Calculated properties

ReNbS4, 2D sheet, +1.6% biaxial strain in its plane by DFT-PBEsol -> calculated smallest direct gap 1.413 eV
ordered Hg0.5Zn0.5Se [R3m], -2% biaxial strain in the (0001) plane by DFT-PBEsol -> ΔE vs. the undeformed cell 6.489 meV/atom, mean in-plane normal stress in the tension-positive convention -1.898 GPa
SbGa3PAs3 [Pm] by DFT-PBEsol -> D_calc 5.357 g/cm3, mean nearest-neighbour distance 2.440 angstrom, length of lattice vector a 6.743 angstrom, b lattice parameter 3.977 angstrom, c lattice constant 6.799 angstrom, interaxial angle β in the conventional cell 94.18 deg
AlGaInSb3 [P3m1], +0.75% uniaxial strain along [1-100] by PW91 -> ΔE vs. the undeformed cell 0.334 meV/atom, uniaxial stress (tension positive) 0.462 GPa
lithium metatantalate (LiTaO3) [Cmcm] by DFT (r2SCAN) -> enthalpy of formation -2.8 eV/atom; vs expt.: LiTaO3 (hexagonal, R3c): formation enthalpy -1419.2 kJ/mol (298 K)
La2YCu3O6 [C2/m] by DFT (LDA) -> calculated energy band gap 2.5 eV
copper thiogallate (CuGaS2) [Amm2] by DFT (r2SCAN) -> cell volume per atom 19 Å^3/atom; vs expt.: CuGaS2 (I-42d): volume 18.72 Å³/atom (diffraction)
VTiSi4 [F222], -2% biaxial strain in the (100) plane by DFT-PBEsol -> cell volume per atom 13 Å^3/atom
ZnSnO2 [P4mm], at 3 GPa by r2SCAN+rVV10 -> cell volume per atom 15 Å^3/atom
hcp nickel [P6_3/mmc] by PET-OMat-S (machine-learned potential) -> c44 55.98 GPa, isotropic Poisson ratio (VRH) 0.332, polycrystalline longitudinal sound velocity 5.832 km s⁻¹, isotropic aggregate V_S 2.928 km s⁻¹, Debye temperature (elastic) 442.1 K; vs expt.: Ni (Fm-3m): longitudinal speed of sound 5630 m/s, or 5.63 km/s (from measured elastic properties), transverse speed of sound 2.96 km/s (polycrystal, 293 K), Debye temperature 375 K (coarse-grained); Ni (phase not stated): Poisson's ratio 0.31 (commercially pure, 99.5% Ni)
ordered Hg0.375Zn0.625S [P3m1], +2% biaxial strain in the (0001) plane by Stillinger-Weber (force field) -> cell volume per atom 22 Å^3/atom
CdCa2GeO5 [Pmm2] by DFT-PBE -> length of lattice vector a 3.296 angstrom, b lattice parameter 9.111 angstrom, c lattice constant 6.127 angstrom, D_calc 3.115 g/cm3, mean nearest-neighbour distance 1.992 angstrom, minimum first-shell coordination distance d_min of Cd 2.103 angstrom
TiCa2GeO6 [P4/mmm] by CHGNet 0.3.0 (machine-learned potential) (remark: without LO-TO splitting) -> maximum zone-center phonon frequency (no LO-TO splitting) 784 1/cm
SnZnFe6 [P2/m] by MACE-MPA-0 (machine-learned potential) -> cell volume per atom 13 Å^3/atom
MoSTe, 2D sheet, +2% biaxial strain in its plane by DFT (r2SCAN) (remark: doubtful) -> ionization energy 4.5 eV
GaAlSbBi [Pmm2] by PET-MAD-S 1.6 (machine-learned potential) -> enthalpy of formation -0.1 eV/atom
hexagonal Na3Sb [P63/mmc], +1% uniaxial strain along [1-100] by vdW-DF-cx -> softest optical mode frequency at q = 0 (negative if unstable) 48.55 1/cm
ordered SnS0.5Se0.5, 2D sheet by hybrid DFT (HSE06) -> calculated smallest direct gap 1.737 eV
TaNbO5 [P21/m], +3.6% biaxial strain in the (001) plane by DFT-PBEsol -> calculated smallest direct gap 1.647 eV
AlGa2N3 [C2/m] by DFT-PBE -> cell volume per atom 9 Å^3/atom
TaHfSi2 [R-3m], -2% uniaxial strain along [11-20] by DFT-PBEsol -> length of lattice vector a 3.663 angstrom, c lattice constant 18.28 angstrom, D_calc 9.883 g/cm3, mean nearest-neighbour distance 2.574 angstrom, minimum first-shell coordination distance d_min of Hf 2.631 angstrom, d_max from Hf to its first coordination shell 2.636 angstrom
AuAsP2S7 [C2] by DFT-PBEsol -> mean first-shell distance ⟨R⟩ for the S site 2.078 angstrom
TiNbWN3 [P3m1] by DFT (LDA) -> DOS within ~0.2 eV of E_F 0.421 states/eV per atom
AgCo [P-6m2], -2% uniaxial strain along [11-20] by DFT-PBE -> total magnetic moment per atom 0.9 μ_B/atom